Computed values

ordered Hf0.25Ti0.75O2 (space group #65), under biaxial strain of +3% in the (100) plane, other dimensions fixed
functional: r²SCAN
remark: doubtful
me*: 1.19 mₑ

LaSO (space group #64), -1.5% [100] uniaxial strain
functional: PBEsol
energy difference ΔE with respect to the unstrained lattice: 1.489 meV/atom
uniaxial stress (+ tensile, − compressive): -1.688 GPa

CuAuClI (space group Pmm2)
functional: r2SCAN+D4
calculated smallest direct gap: 0.480 eV

CrSSe (space group #156), (0001) plane strained biaxially by -1.5%
functional: rev-vdW-DF2
net magnetic moment μ: 0.70 μB per atom

In2GaAl3N6 (space group #8), -1.6% [010] uniaxial strain
functional: PBEsol
lattice parameter a: 11.96 Å
cell parameter along the b axis: 3.197 Å
unit-cell edge length c: 7.835 Å
calculated density: 5.323 g/cm³
mean distance to the closest neighbouring atom: 1.936 Å
d_min(In–first shell): 2.083 Å

ilmenite NaNbO3
functional: PBE+D3(BJ)-ATM
bulk modulus B0: 84 GPa
experimental value: NaNbO3 (Pbcm): bulk modulus 157.5 GPa (298 K)

Rb4ZnHgCl8 (space group #6)
functional: LDA
remark: doubtful: it includes the strain energy of another functional's geometry
formation energy from the elements: -1.69 eV/atom

Na3AsSe3 (space group P213), -2.4% biaxial strain in the (001) plane
functional: LDA
remark: doubtful
me*: 1.77 mₑ

HgBe3S2Se2 (space group P3m1)
functional: PBEsol
formation energy from the elements: -0.66 eV/atom

Mn2Pt3Ni3 (space group Pmmm)
functional: PBEsol
net magnetic moment μ: 1.14 μB per atom

Mg2TiSiO6 (space group #146), pressurized to 6 GPa
functional: rigid-ion Morse (force field)
cell volume per atom: 9.6 Å³ per atom

NaCl-type ScAs
functional: WC
N(E) within ~0.2 eV of EF: 0.138 states/eV per atom
ħω_p (directional average): 2.918 eV
orientation-averaged ρλ product: 41.13 10⁻¹⁶ Ω m²

Ga2AlAs3 (space group #44), under biaxial strain of +1.5% in the (001) plane, other dimensions fixed
functional: r²SCAN
mean distance to the closest neighbouring atom: 2.478 Å
d_min(Al–first shell): 2.477 Å
d_max from Al to its first coordination shell: 2.481 Å

AgCd2CCl (space group #25), ordered P4mm structure
functional: r2SCAN+D3(BJ)-ATM
calculated electronic band gap: 1.30 eV

Ga7P4As2Sb (space group #160), -0.75% [0001] uniaxial strain
functional: PBE
mean lateral strain ε_lat: 0.136 %

ZrSnSSe3, sheet, +1.2% uniaxial strain along a shortest lattice vector
functional: PBE
electron work function: 6.00 eV

La3TiAl2O9 (space group Cmmm)
functional: WC
cell volume per atom: 11.3 Å³ per atom

SrAl2PbO6 (space group #123)
functional: MACE-MPA-0 (machine-learned potential)
cell volume per atom: 11.3 Å³ per atom

Eu2PtGa10 (space group #139)
functional: PBE+U
largest local magnetic moment (spin contribution): 6.730 μB

CuInP2Se6 (space group P-31c), +1.5% biaxial strain in the (0001) plane
functional: PBEsol+D3(BJ)
calculated electronic band gap: 0.00 eV

AgCu (space group #156)
functional: LDA
remark: doubtful: it includes the strain energy of another functional's geometry
formation energy from the elements: 0.11 eV/atom

YSc2InN4 (space group R3m), -2.4% biaxial strain in the (0001) plane
functional: PBEsol
cell volume per atom: 11.9 Å³ per atom

HgZnS2 (space group P3m1)
functional: MACE-MPA-0+D3(BJ) (machine-learned potential)
lowest Γ-point phonon frequency excluding acoustic modes (imaginary reported as negative): 15.30 cm⁻¹

Ba2BiNbO6 (space group #225)
functional: r²SCAN
hole effective mass (harmonic mean over directions): 0.350 mₑ

ordered Hf0.5Zr0.5O2 (space group #7), (010) plane strained biaxially by +2%
functional: PBEsol
me*: 1.95 mₑ

HfSiC2 (space group P63mc), -1.5% biaxial strain in the (0001) plane
functional: SCAN
calculated smallest direct gap: 1.095 eV

ZrAs (space group Fm-3m)
functional: PW91
cell volume per atom: 20.7 Å³ per atom
experimental value: ZrAs (P63/mmc): volume 20.16 Å³/atom (diffraction)

ZrCr2MoN4 (space group #156)
functional: LDA
remark: not the ground state; doubtful: it includes the strain energy of another functional's geometry
formation energy from the elements: -0.90 eV/atom

SrMn2O4 (space group #15), [100] axis strained by +1.5%, remaining dimensions unchanged
functional: PBE
net magnetic moment μ: 0.00 μB per atom

w-BN (space group #186)
functional: PBE+D3(BJ)
bulk modulus B0: 383 GPa
experimental value: bulk modulus 410 GPa (wurtzite)

NiSi2 (space group #140), (001) plane strained biaxially by +2.4%
functional: MACE-MPA-0 (machine-learned potential)
cell volume per atom: 13.1 Å³ per atom
experimental value: unstrained NiSi2 (Fm-3m): volume 13.17 Å³/atom (diffraction)

half-Heusler MgAuSn (space group F-43m)
functional: PBE
calculated density: 8.184 g/cm³
mean distance to the closest neighbouring atom: 2.819 Å
lattice parameter a: 6.510 Å
average Au-site bond length (8 nearest neighbors): 2.819 Å
experimental value: a = 6.41 Å (diffraction)